DFT results

Q: What does DFT-r2SCAN give for Bi substituting for Si in MoSi (P213) (12.5% Bi)?
A: The lattice constant a is 4.950 Å, the mean distance from the doped site to its 13 nearest neighbours is 2.926 Å and the change in volume per atom is 5.606 %.

Task: estimate the DFT (LDA) result for the (11$\bar{2}$0) surface of trigonal cobalt disilicide (CoSi$_{2}$) (P$\bar{3}$m1) (7.0 Å thin film).
Answer: calculated band gap 0.0 eV

Q: What does PBE+D3(BJ) give for S substituting for As (site 4 of 5) in Al7P2As5 (R3m) (1 in 15) (remark: doubtful: it includes the strain energy of another functional's geometry)?
A: The substitution energy is 0.0 eV.

Q: What does DFT-PBE give for the (100) surface of orthorhombic molybdenum chromium oxide (MoCrO$_{4}$) (Cmmm) (6.5 Å thin film) (remark: not the ground state)?
A: The work function is 5.7 eV.

Task: estimate the DFT-PBEsol result for the (100) surface of tetragonal zirconium nitride (Zr$_{2}$N) (P4$_{2}$/mnm) (8.1 Å thin film).
Answer: work function 3.3 eV

Task: estimate the MACE-MPA-0 (machine-learned potential) result for monoclinic TiZrLaNaO$_{6}$ (P2/m) (remark: doubtful: the cell and its end members may not have kept one structure).
Answer: energy of mixing from NaLaTi2O6 and NaLaZr2O6 in the Cmmm structure 18.38 meV/atom

Task: estimate the r2SCAN+D3(BJ) result for a wolframite-type scandium orthotantalate(010) slab (17.0 Å thin film).
Answer: electron affinity 2.8 eV

Task: estimate the PBE+D3 result for a monoclinic BaSeS(010) slab (Cc) (7.4 Å thin film).
Answer: ionization energy 3.7 eV

Experimentally, bulk NaNbO3 (Pbcm) has a band gap of 3.48 eV.
Q: What does HSE06+D3(BJ) give for the (10-11) surface of ilmenite-type NaNbO3 (R-3) (4.5 Å film)?
A: The calculated band gap is 5.4 eV.

Task: estimate the PBE+D3(BJ) result for P substituting for S (site 3 of 3) in WMoS3Se (P3m1) (16.7% P) (remark: doubtful).
Answer: net spin moment of the cell 0.157 μB and largest spin moment on one atom 0.045 μB

Q: What does DFT-PBE give for a substitutional Al impurity at the Cd site (Al$_{Cd}$) in CaAl2Si2-type Cd$_{2}$BaAs$_{2}$ (8.33% Al doping) (remark: doubtful)?
A: The net spin moment of the cell is 0.406 μB and the largest spin moment on one atom is 0.018 μB.

Task: estimate the DFT-r2SCAN result for the (110) surface of TiWRh2 (P4/mmm) (5.9 Å film).
Answer: work function 4.4 eV

Task: estimate the DFT-PBE result for the (110) surface of cubic vanadium(III) nitride (VN) (F$\bar{4}$3m) (13.8 Å thin film).
Answer: density of states within about 0.2 eV of the Fermi level 0.875 states/eV per atom

Task: estimate the Stillinger-Weber (force field) result for a zincblende gallium mononitride(110) slab (F$\bar{4}$3m) (6.3 Å thin film).
Answer: surface energy 2.4 J/m2

Task: estimate the DFT-PBEsol result for the (110) surface of B2 CoFe (Pm-3m) (7.9 Å film).
Answer: work function 5.0 eV

Task: estimate the PET-OMAD-S (machine-learned potential) result for orthorhombic gold gallium antimonide (Au$_{3}$Ga$_{3}$Sb$_{2}$) (Pmm2).
Answer: formation energy 0.0 eV/atom

Q: What does DFT (LDA) give for a monoclinic W$_{3}$GeSi$_{5}$(001) slab (C2) (19.9 Å thin film)?
A: The work function is 4.6 eV.

Q: What does DFT-PBE give for the (100) surface of tetragonal tantalum ruthenium nitride (TaRuN) (P4/nmm) (6.0 Å thin film)?
A: The mean distance to the nearest neighbour is 2.113 Å, the distance between the film's outermost nuclei is 4.687 Å and the shortest distance between two atoms is 2.020 Å.

Q: What does DFT-r2SCAN give for the (11$\bar{2}$0) surface of rhombohedral sodium lithium chloride (NaLiCl$_{2}$) (R$\bar{3}$m) (5.6 Å thin film)?
A: The surface energy is 0.4 J/m2.

Task: estimate the DFT-PBE result for the (110) surface of rock-salt ZrC (Fm-3m) (10.0 Å film).
Answer: mean distance to the nearest neighbour 2.239 Å, distance between the film's outermost nuclei 8.092 Å and shortest distance between two atoms 2.191 Å

Task: estimate the DFT-PBE result for Ba substituting for Y in YScIn2N4 (R3m) (1 in 4) (remark: doubtful: it includes the strain energy of another functional's geometry).
Answer: substitution energy 5.4 eV

Task: estimate the SevenNet-0 (machine-learned potential) result for Al6SbAs4P (Cm).
Answer: formation energy -0.5 eV/atom

Task: estimate the DFT-PBEsol result for the (100) surface of tetragonal potassium sodium chloride (K$_{2}$Na$_{3}$Cl$_{5}$) (I4/mmm) (8.4 Å thin film).
Answer: ionization energy 6.0 eV

Experimentally, BaTe (Fm-3m) has a volume of 42.62 Å³/atom (diffraction).
Task: estimate the PET-OMat-S+D3(BJ) (machine-learned potential) result for rocksalt barium monotelluride (Fm$\bar{3}$m).
Answer: volume 43 Å³/atom